MVS run on Co3Ir3W2 (Pm, no. 6) finished: magnetization M = 0.40 μB/atom
GGA-PBEsol run on Pt5CoCu4Bi2 (Cm) finished: magnetization M = 0.16 μB/atom
AM05 run on Cr5CuSe8 (F-43m, no. 216) finished: magnetization M = 1.07 μB/atom
r2SCAN+rVV10 run on Co4IrNi3 (P3m1, no. 156) finished: magnetization M = 1.28 μB/atom
r2SCAN+rVV10 run on Fe2MnNi5Pt2 (P4mm, no. 99) finished: magnetization M = 1.37 μB/atom
rVV10 run on Mg6RuS6O2 (I4/mmm) finished: magnetization M = 0.13 μB/atom
rSCAN run on GaMn2NRu (P4/mmm, no. 123) finished: magnetization M = 0.89 μB/atom
optPBE-vdW run on TlAgMnSnBr6 (R3) finished: magnetization M = 0.50 μB/atom
GGA-PBEsol run on Sc3Co2Al4 (P-6), spins alternating (0001) planes finished: magnetization M = 0.06 μB/atom
r²SCAN run on Co4IrTa (F-43m, no. 216), +0.75% (001) biaxial strain finished: magnetization M = 1.25 μB/atom
r²SCAN run on Ag3Mn (P4/nmm, no. 129) finished: magnetization M = 0.97 μB/atom
LDA run on BaScCoO6 (P312), on the lattice of BaScIrO6 finished: magnetization M = 0.44 μB/atom
TASK run on La2LiO6Ru (C2/m, no. 12) finished: magnetization M = 0.30 μB/atom
HSE run on MnGe2 (I4/mcm) finished: magnetization M = 0.81 μB/atom
HLE17 run on ilmenite-type NiO3Ti, at a pressure of 12 GPa finished: magnetization M = 0.40 μB/atom [measured: NiO3Ti (R-3) at ambient pressure: saturation moment per atom = 0.446 μB (in a saturating field, 1.5 K, pulsed-field magnetisation)]
HISS run on NpO2F2 (R-3m) finished: magnetization M = 0.20 μB/atom
GAM run on Co6Pd2FeNi (Amm2) finished: magnetization M = 1.48 μB/atom
r²SCAN run on Co5Ni3Pt2 (P3m1, no. 156) finished: magnetization M = 1.20 μB/atom
r²SCAN run on Fe2MgPd9 (I4/mmm, no. 139) finished: magnetization M = 0.76 μB/atom
r2SCAN-L run on FeB-type MnB (Pnma), +1.5% biaxial strain in the (010) plane, other dimensions held finished: magnetization M = 1.01 μB/atom [measured: unstrained MnB (Pnma): saturation moment per atom = 0.96 μB]
BEEF-vdW run on Ba6C8CoFe (P-1, no. 2) finished: magnetization M = 0.06 μB/atom
r²SCAN run on Fe3Ta2V (R-3m, no. 166) (remark: doubtful) finished: magnetization M = 0.92 μB/atom
r²SCAN run on Co8Fe (I4/mmm, no. 139), uniaxially strained by +1.6% along [100] finished: magnetization M = 1.89 μB/atom
vdW-DF run on Fe5Ir (Cmmm) finished: magnetization M = 2.17 μB/atom